{"formula": "L10 iron platinum", "sg": "P4/mmm", "xc": "SCAN+rVV10", "DOS within ~0.2 eV of E_F [states/eV per atom]": 0.581, "average electron speed at the Fermi level [10⁵ m/s]": 5.662, "spin polarisation near the Fermi level [%]": -50.68, "largest local magnetic moment (spin contribution) [Bohr magnetons]": 3.209, "lab value": "ordered moment = 2.8 μB (for Fe, by neutron diffraction, on a bulk sample)"}
{"formula": "SrHgS2O8", "sg": "R-3", "xc": "PBEsol", "remark": "doubtful", "hole conductivity effective mass (directional harmonic mean) [m_0]": 2.403}